DFT results

Formula & Space group & Theory & Remark & Result & observed \\
\hline
Mg$_5$In$_4$ & I4/mmm & DFT-r2SCAN & - & volume-specific absorption cross-section σ$_{abs}$/V of a small sphere in H₂O (400–700 nm) 4.6 μm²/μm³; volume-specific absorption cross-section σ$_{abs}$/V of a small sphere in H₂O (700–1350 nm) 1.6 μm²/μm³ & - \\
olivine-type Mn$_2$SiS$_4$ & - & DFT-r2SCAN & - & atomic volume 19.7 Å^3/atom & volume 20.00 Å³/atom (diffraction) \\
SrCa$_4$(PO$_4$)$_3$F & P6$_3$ & DFT-r2SCAN & - & atomic volume 12.7 Å^3/atom & - \\
K4MgCl6 & R-3c & r2SCAN with spin–orbit coupling & - & spin-orbit-induced spin splitting in the valence band 0.00 meV; spin-splitting coefficient α$_{VB}$ 0.00 eV Å; conduction-band spin splitting 0.00 meV; SOC-induced spin-splitting parameter α (conduction band) 0.00 eV Å & - \\
K$_3$Ta$_2$AsS$_{11}$ & Cc & DFT-r2SCAN & - & principal component of the electric field gradient at the arsenic site -19.5 ×10²¹ V/m²; asymmetry parameter of the electric field gradient at As 0.39; magnitude of C$_Q$(As) 146 MHz; highest As NQR frequency 75.0 MHz & - \\
Pd8Ga2Al & Immm & DFT-r2SCAN & - & bare conduction-electron plasma energy E$_p$ 4.76 eV; smallest eigenvalue of the unscreened plasma frequency tensor 4.28 eV; plasmonic FOM (−Re ε/Im ε) at 633 nm 0.27; total solar absorptance of an opaque surface 35 %; light transmittance τ$_v$ of a 10 nm layer 22 %; hyperbolic window width 0.00 eV & - \\
Ca6Cu2Sn7 & C2/m & DFT-r2SCAN & - & DOS(E$_F$) 0.27 per eV per atom & - \\
Ca$_2$Pd$_3$As & R-3m & DFT-r2SCAN & - & elastic stiffness constant C$_{11}$ 156 GPa; elastic stiffness constant C$_{12}$ 64.5 GPa; elastic stiffness constant C$_{13}$ 66.5 GPa; elastic stiffness constant C$_{33}$ 153 GPa; elastic stiffness constant C$_{44}$ 20.8 GPa; elastic stiffness constant C$_{14}$ 1.9 GPa & - \\
InAsSe & Pnma & DFT-HSE06 & - & theoretical E$_{gap}$ 1.25 eV & - \\
WNi$_2$Zn & P4/mmm & DFT-r2SCAN & - & reflectance (λ = 450 nm) 48 %; reflectance (λ = 550 nm) 56 %; reflectance (λ = 633 nm) 61 %; reflectance (λ = 650 nm) 61 % & - \\
Np$_2$O$_2$Te & I4/mmm & DFT-r2SCAN & - & electron DOS effective mass 4.5 m_e; 300 K effective density of conduction-band states N$_C$ 2.4e+20 cm⁻³; gap to the next-higher conduction band in the same spin channel 0.01 eV; valence-band hole effective mass 7.6 m_e; hole DOS mass m$_{dh}$ 19 m_e; valence band effective density of states N$_v$ at 300 K 2.1e+21 cm⁻³ & - \\
SrRh4Si4 & P42/nmc & DFT-r2SCAN & - & principal component of the electric field gradient at the strontium site -2.78 ×10²¹ V/m²; asymmetry parameter of the electric field gradient at Sr 0.00; magnitude of C$_Q$(Sr) 20.5 MHz; highest Sr NQR frequency 3.41 MHz; principal component of the electric field gradient at the rhodium site -3.22 ×10²¹ V/m²; asymmetry parameter of the electric field gradient at Rh 0.75 & - \\
BaNi$_3$ & P6$_3$/mmc & DFT-r2SCAN & - & reflectance (λ = 450 nm) 49 %; reflectance (λ = 550 nm) 54 %; reflectance (λ = 633 nm) 56 %; reflectance (λ = 650 nm) 56 % & - \\
anti-Ruddlesden-Popper Ca$_4$P$_2$O & - & DFT-r2SCAN & - & average Bader volume of Ca 13.8 Å³; average Bader volume of P 40.8 Å³; average Bader volume of O 14.6 Å³ & - \\
Sr2LaSbO6 & R-3 & DFT-HSE06 & - & theoretical E$_{gap}$ 5.57 eV & - \\
CoNi$_2$Sn$_4$ & C2/m & DFT-r2SCAN & - & bare conduction-electron plasma energy E$_p$ 4.68 eV; smallest eigenvalue of the unscreened plasma frequency tensor 3.20 eV; lowest bulk plasmon energy 15.38 eV; total solar absorptance of an opaque surface 43 %; light transmittance τ$_v$ of a 10 nm layer 24 %; hyperbolic window width 0.00 eV & - \\
CeTiV$_2$O$_6$ & P1 & r2SCAN+U shifted to the HSE06 gap & - & theoretical energy difference ΔE (absorption onset minus band gap) 0.03 eV; lowest photon energy with direct absorption coefficient α$_{dir}$ ≥ 10 μm⁻¹ 2.53 eV; direct contribution to the absorption coefficient at 589 nm 4.3 per μm; theoretical maximum power conversion efficiency of a 0.5 μm thick solar cell from direct absorption 14.6 % & - \\
Ni2SbO3 & P-1 & r2SCAN+U & - & incompressibility 93 GPa & - \\
BaSeO$_4$ & I4$_1$/a & DFT-r2SCAN & - & pressure derivative of the band gap 53.9 meV/GPa; theoretical hydrostatic deformation potential of the gap (dE_g/dlnV) -3.58 eV; theoretical rate of change of the minimum vertical gap with the natural logarithm of volume -3.56 eV; hydrostatic bulk modulus 66.4 GPa & - \\
CeYS$_3$ & Pnma & DFT-r2SCAN & - & energy above the convex hull 5 meV/atom; cohesive energy 5.81 eV/atom; theoretical density 4.70 g/cm3 & - \\
Sr3Ga10TiO20 & C2/m & DFT-r2SCAN & - & elastic stiffness constant C$_{11}$ 145 GPa; elastic stiffness constant C$_{12}$ 66.2 GPa; elastic stiffness constant C$_{13}$ 73.8 GPa; elastic stiffness constant C$_{22}$ 203 GPa; elastic stiffness constant C$_{23}$ 92.3 GPa; elastic stiffness constant C$_{33}$ 207 GPa & - \\
Sc$_6$InAl$_5$ & Immm & DFT-r2SCAN & - & bare conduction-electron plasma energy E$_p$ 3.39 eV; smallest eigenvalue of the unscreened plasma frequency tensor 3.30 eV; lowest bulk plasmon energy 14.11 eV; plasmonic FOM (−Re ε/Im ε) at 633 nm 0.10; total solar absorptance of an opaque surface 43 %; light transmittance τ$_v$ of a 10 nm layer 19 % & - \\
Ca$_2$TiIr$_3$ & P6$_3$/mmc & DFT-r2SCAN & metallic, and in good metals electrons carry most of the heat & B/G 2.86; longitudinal wave velocity 4.47 km/s; shear wave velocity 2.18 km/s; mean sound speed 2.45 km/s; Debye temperature θ$_D$ 278 K; κ$_{ph}$,min 0.71 W m⁻¹ K⁻¹ & - \\
Pt6Zn8Ga & R-3 & DFT-r2SCAN & - & avg. Bader charge (Pt) -0.91 e; avg. Bader charge (Zn) 0.58 e; avg. Bader charge (Ga) 0.82 e & - \\
La$_2$Pd$_3$ZnP$_4$ & P-4m2 & DFT-r2SCAN & - & ε$_1$ at 633 nm 6.2; imaginary part of the dielectric function at 633 nm 13 & - \\
KN$_3$O$_4$ & P2$_1$/c & r2SCAN with spin–orbit coupling & - & spin-orbit-induced spin splitting in the valence band 0.00 meV; spin-splitting coefficient α$_{VB}$ 0.00 eV Å; conduction-band spin splitting 0.00 meV; SOC-induced spin-splitting parameter α (conduction band) 0.00 eV Å & - \\
CaZn$_{17}$Al & R3m & DFT-r2SCAN & - & DOS(E$_F$) 0.28 per eV per atom & - \\
RbKV$_2$Cl$_8$ & R-3 & r2SCAN+U+rVV10 & - & V magnetic moment 1.66 μ_B & - \\
CuAlBr$_4$ & P-42c & r2SCAN+rVV10 & - & in-plane (ab) hole effective mass 6.5 m_e; hole effective mass along c 3.4 m_e & - \\
MoNi$_6$Sb & Pmm2 & DFT-r2SCAN & - & atomic volume 12.0 Å^3/atom & - \\
Pt$_{12}$AgZn$_3$ & P4/mmm & DFT-r2SCAN & - & ε$_1$ at 633 nm -13; imaginary part of the dielectric function at 633 nm 23 & - \\
Hf$_2$AsPS$_2$ & Imm2 & DFT-r2SCAN & - & ε$_2$ at 3 eV excluding the intraband (Drude) term 13; ε$_2$ at 5 eV excluding the intraband (Drude) term 12 & - \\